First-principles data

Q: What does r2SCAN give for Ti6N (space group P-31m, trigonal) (+1% (0001) biaxial strain)?
A: The wavenumber of the lowest-lying optical phonon at the Brillouin zone centre (negative if imaginary) is 172.8 1/cm.

Task: estimate the PBEsol result for Cd6Te3S2Se (space group Cm).
Answer: cell volume per atom 29.7 Å3/atom

Task: estimate the r2SCAN result for ZrCdGa2 (space group P4/mmm, tetragonal) (at 1.5 GPa) (remark: without LO-TO splitting).
Answer: highest Γ-point phonon frequency 219 1/cm

Task: estimate the MACE-MPA-0 (machine-learned potential) result for Zn2Sc3InO8 (space group R-3m, rhombohedral).
Answer: cell volume per atom 12.5 Å3/atom

Q: What does r2SCAN give for Lu4O (space group Pm-3m)?
A: The theoretical density is 10.74 g cm⁻³, the average nearest-neighbor distance is 2.600 Å, the unit-cell parameter a is 4.802 Å and the Lu-site bond distance averaged over the first neighbor shell is 3.064 Å.

Task: estimate the r2SCAN result for MgHg4SeTe4 (space group Imm2) (remark: without LO-TO splitting).
Answer: highest Γ-point phonon frequency 259 1/cm

Q: What does HSE12s give for La2CuAuZn4Ge2 (space group Amm2)?
A: The cell volume per atom is 20.0 Å3/atom.

Q: What does PBEsol give for Y2WMo (space group P4mm)?
A: The ΔHf is 0.20 eV atom⁻¹.

Q: What does r2SCAN give for Hg5S4Te (space group R3m)?
A: The wavenumber of the lowest-lying optical phonon at the Brillouin zone centre (negative if imaginary) is 12.27 1/cm.

Task: estimate the r2SCAN result for AcGaF6 (space group R-3m, rhombohedral) (at 4 GPa).
Answer: calculated smallest direct gap 7.391 eV

Task: estimate the HSE06 result for CuHg2BS4 (space group I-4) (+1.5% uniaxial strain along [100], other dimensions held).
Answer: calculated smallest direct gap 1.237 eV, strain-induced change in total energy 1.524 meV per atom and uniaxial stress σ (positive in tension) 1.667 GPa

Task: estimate the PET-MAD-S 1.6 (machine-learned potential) result for In4As2NP (space group Cm, monoclinic).
Answer: longitudinal wave speed cL in a polycrystal 4.416 km s⁻¹, polycrystalline shear wave velocity 2.326 km s⁻¹ and Debye temperature from elastic constants 268.2 K

Task: estimate the PBEsol result for ZrTiN2O (space group C2/m, monoclinic) (remark: doubtful).
Answer: static dielectric constant κ 66.5

Task: estimate the r2SCAN result for Ru7Rh (space group Cmm2, orthorhombic).
Answer: mean density of states in a window of roughly ±0.2 eV centred on EF 0.809 states/eV per atom

Q: What does PBEsol give for CaZn3SeTe3 (space group R3m, rhombohedral) (+1.6% (0001) biaxial strain)?
A: The strain-induced change in total energy is 3.742 meV per atom and the mean biaxial stress (tension positive) is 1.242 GPa.

Task: estimate the MACE-MPA-0 (machine-learned potential) result for B8 baria (-2% (11-20) biaxial strain) (remark: without LO-TO splitting).
Answer: highest Γ-point phonon frequency 380 1/cm
As measured, unstrained BaO (Fm-3m) has a highest zone-centre phonon of 146 cm⁻¹ (infrared TO mode).

Task: estimate the r²SCAN+rVV10+SOC result for MgSc2In (space group Cmcm).
Answer: cell volume per atom 22.2 Å3/atom

Task: estimate the r2SCAN result for Nb2Ru2CN (space group Pm, monoclinic) (using the Mo2Ru2CN cell parameters).
Answer: bulk resistivity at room temperature 57.1 μΩ cm

Q: What does PET-OMat-S (machine-learned potential) give for CrSnO4 (space group Cmmm, orthorhombic)?
A: The cell volume per atom is 11.3 Å3/atom.

Task: estimate the LDA result for Fe4PdPt3 (space group I4/mmm).
Answer: net magnetic moment μ 1.61 μ_B/atom

Q: What does PET-OMat-S (machine-learned potential) give for chalcopyrite LiInS2 (space group I-42d)?
A: The cell volume per atom is 23.3 Å3/atom.
In the lab, LiInS2 (Pna21) shows a volume of 22.43 Å³/atom (diffraction).

Task: estimate the r2SCAN result for AcHgO6I (space group P312, trigonal) (+3% equibiaxial strain in (10-10), other strain components zero).
Answer: strain-induced change in total energy 18.73 meV per atom and mean biaxial stress (tension positive) 5.941 GPa

Q: What does SCAN give for VGeBi (space group I4mm, tetragonal)?
A: The ΔHf is 0.20 eV atom⁻¹.

Q: What does HISS give for 1T-PdSe2 (space group P-3m1) (+0.75% shear strain between [0001] and [1-100])?
A: The mean density of states in a window of roughly ±0.2 eV centred on EF is 0.257 states/eV per atom, the ⟨vF⟩ is 4.505 10⁵ m/s, the strain-induced change in total energy is 0.088 meV per atom and the τ is 0.089 GPa.